Computed values

We ran HSE06@PBE on ordered Sn<sub>0.5</sub>Si<sub>0.5</sub>O<sub>2</sub> (010) (Pc, #7) (16.0 Å slab) and found that its ionization potential (IP) is 9.65 eV.

We ran DFT (LDA) on a free-standing 2D crystal of hafnium selenide (HfSe<sub>2</sub>) (P6<sub>3</sub>/mmc, #194) (thickness of 2 layers) and found that its ionization potential (IP) is 6.23 eV.

When the (001) surface plane of calcium oxide (CaO) (4.8 Å slab) is calculated with DFT (LDA), the ionization potential (IP) is 4.19 eV.

We ran SCAN on the (010) surface of Pb3Sn2S5 (C2/m) (11.7 Å film) and found that its ionization potential (IP) is 4.51 eV.

We ran DFT-r2SCAN on the (110) surface of AgInTe2 (I-42d) (6.8 Å film) and found that its ionization potential (IP) is 5.47 eV.

When ordered Ga<sub>0.4</sub>Al<sub>0.6</sub>P<sub>0.4</sub>As<sub>0.6</sub> (100) (Imm2, #44) (7.9 Å slab) is calculated with TPSS, the ionization potential (IP) is 5.33 eV.

We ran DFT-PBEsol on the (001) surface plane of tantalum oxide (Ta<sub>2</sub>O<sub>5</sub>) (C2/m, #12) (13.8 Å slab) and found that its ionization potential (IP) is 6.28 eV.

When ordered Cd<sub>0.5</sub>Hg<sub>0.5</sub>Se (11-20) (P3m1, #156) (4.3 Å slab) is calculated with DFT-PBEsol, the ionization potential (IP) is 5.67 eV.

When a free-standing 2D crystal of I2 Nb1 S2 is calculated with DFT-PBEsol, the ionization potential (IP) is 5.42 eV.

When the (11-20) surface plane of potassium yttrium fluoride (KYF<sub>4</sub>) (R-3m, #166) (10.1 Å slab) is calculated with DFT (LDA), the ionization potential (IP) is 7.95 eV.

When a free-standing 2D crystal of zirconium hafnium sulfide (ZrHf<sub>2</sub>S<sub>6</sub>) is calculated with DFT-r2SCAN, the ionization potential (IP) is 6.65 eV.

When ordered Cd<sub>0.4</sub>Zn<sub>0.6</sub>S<sub>0.6</sub>Se<sub>0.4</sub> (11-20) (R3m, #160) (8.0 Å slab) is calculated with DFT-HSE06, the ionization potential (IP) is 6.65 eV.

We ran DFT-PBE on ordered AlP<sub>0.5</sub>Sb<sub>0.5</sub> (11-20) (R3m, #160) (4.1 Å slab) and found that its ionization potential (IP) is 5.36 eV.

We ran DFT-PBE on the (010) surface of ScGaN2 (Pmc21) (11.8 Å film) and found that its ionization potential (IP) is 3.80 eV.

When a free-standing 2D crystal of As1 Cl1 Lu1 Tl1 (R3m, #160) (thickness of 4 layers) is calculated with DFT-r2SCAN (remark: doubtful), the ionization potential (IP) is 5.11 eV.

We ran DFT-PBEsol on ordered Ga<sub>0.5</sub>Al<sub>0.5</sub>P (11-20) (R3m, #160) (11.6 Å slab) and found that its ionization potential (IP) is 5.54 eV.

We ran DFT-PBE on Ba1 O3 Se1 (010) (P2<sub>1</sub>/m, #11) (5.6 Å slab) and found that its ionization potential (IP) is 6.21 eV.

We ran DFT-PBEsol on As1 Ga3 P1 Sb1 (11-20) (P3m1, #156) (4.1 Å slab) and found that its ionization potential (IP) is 5.19 eV.

We ran WC on ordered LiTa<sub>0.5</sub>Nb<sub>0.5</sub>O<sub>3</sub> (11-20) (R-3, #148) (10.4 Å slab) (remark: doubtful: the cells may differ in a second way, such as a distortion that only some of them made, so their differences needn't come from the stated change) and found that its ionization potential (IP) is 6.78 eV.

We ran DFT (LDA) on TlInS<sub>2</sub>-III (11-20) (P6<sub>3</sub>/mmc, #194) (7.7 Å slab) and found that its ionization potential (IP) is 5.50 eV.

When PbCl2-type SrF<sub>2</sub> (001) (11.1 Å slab) is calculated with DFT (LDA), the ionization potential (IP) is 7.13 eV. When SrF2 (Fm-3m) is measured, the ionisation energy is 10.96 eV (printed as work function, Fermi energy plus half the gap).

When the (0001) surface plane of yttrium oxide (Y<sub>2</sub>O<sub>3</sub>) (R-3c, #167) (5.0 Å slab) is calculated with DFT-PBE, the ionization potential (IP) is 3.36 eV.

We ran DFT-PBE on the (100) surface of AlGaAs2 (P-4m2) (14.3 Å film) and found that its ionization potential (IP) is 5.10 eV.

When a free-standing 2D crystal of ε-GaSe (thickness of 2 layers) is calculated with DFT (LDA), the ionization potential (IP) is 5.67 eV. In experiments on GaSe (P-6m2), the ionisation energy is 5.4 eV (ultraviolet photoemission in ultrahigh vacuum).